| formula | space group | system | theory | remark | result | measured |
|---|---|---|---|---|---|---|
| h-BN | P63/mmc | -0.75% biaxial strain in the (0001) plane | GW (G0W0 from PBE) | - | theoretical smallest valence-to-conduction band gap at the same k-point 4.994 eV | BN (hexagonal (h-BN), P63/mmc): smallest direct gap 6.45 eV (film, doped, 300 K, photocurrent excitation spectroscopy) |
| orthorhombic HfTi3Si8 | Amm2, orthorhombic | - | PET-OMat-S (machine-learned potential) | - | VRH shear modulus G 88.49 GPa; E_Hill 215.9 GPa | - |
| trigonal WZrS3Se | P3m1, trigonal | (0001) in-plane biaxial strain of -1.2% | GFN1-xTB (tight binding) | doubtful: it relaxed to a cell whose proportions differ from the given one's by over 8% | E_strained − E_unstrained 3.297 meV per atom; avg. in-plane stress (+ = tension) -2.360 GPa | - |
| trigonal Pd2Si3 | P-3m1, trigonal | - | SevenNet-l3i5 (machine-learned potential) | doubtful: it relaxed to a cell whose proportions differ from the given one's by over 8%; without LO-TO splitting | highest-frequency Γ mode without LO–TO splitting 308 cm-1 | - |
| tetragonal PbSrNb2O6 | P4/mmm, tetragonal | at the lattice parameters of BaSrNb2O6 | LAK | - | DOS near EF (about ±0.2 eV) 0.320 states/eV per atom | - |
| tetragonal Nd2ZnVO6 | P4/mmm, tetragonal | - | PBEsol | - | degree of spin polarisation around EF 90.30 %; largest on-site spin moment 3.028 μB | - |
| cubic NbTi | Pm-3m, cubic | - | SCAN | - | DOS near EF (about ±0.2 eV) 1.961 states/eV per atom; mean Fermi velocity ⟨vF⟩ 3.911 10⁵ m/s; stiffness matrix element C11 164.9 GPa; stiffness matrix element C12 124.8 GPa; stiffness matrix element C44 -8.09 GPa | - |
| hexagonal WSeTe | P6_3mc, hexagonal | ε_[11-20] = +1%, uniaxial | LDA | doubtful | effective mass of electrons 0.43 m_e | - |
| cubic Hg2O | Pn-3m, cubic | - | WC | doubtful | DOS near EF (about ±0.2 eV) 0.427 states/eV per atom | - |
| InTe | - | sheet | HSE03 | - | electron affinity 3.90 eV | - |
| spinel CdCr2S4 | Fd-3m, cubic | - | HSE06 | - | theoretical energy gap 1.97 eV | optical gap 1.57 eV (optical absorption edge at room temperature) |
| orthorhombic SrNi2Ta2O9 | Cmc2_1, orthorhombic | - | PBE+U | - | lattice parameter along the a axis 23.98 Å; cell length b 5.539 Å; c-axis lattice parameter 5.517 Å | - |
| tetragonal WO3 | P4/ncc, tetragonal | - | PBE | - | lattice parameter along the a axis 5.320 Å; crystallographic density Dx 6.774 g/cm^3; average nearest-neighbor distance 1.830 Å | a = 5.288, c = 7.863 Å (diffraction); WO3 (P21/c): density 7.27 g/cm³ |
| tetragonal SnSi2 | I-4m2, tetragonal | (110) in-plane biaxial strain of +0.8% | r2SCAN | without LO-TO splitting | highest-frequency Γ mode without LO–TO splitting 441 cm-1 | - |
| orthorhombic WMoO5 | Amm2, orthorhombic | (001) in-plane biaxial strain of +2.4% | PBEsol | - | DOS near EF (about ±0.2 eV) 0.408 states/eV per atom; E_strained − E_unstrained 23.05 meV per atom; avg. in-plane stress (+ = tension) 11.40 GPa | - |
| CdHg3S4 | P3m1 | - | PBEsol | - | lowest zone-center optical phonon frequency (negative if imaginary) 23.01 cm-1 | - |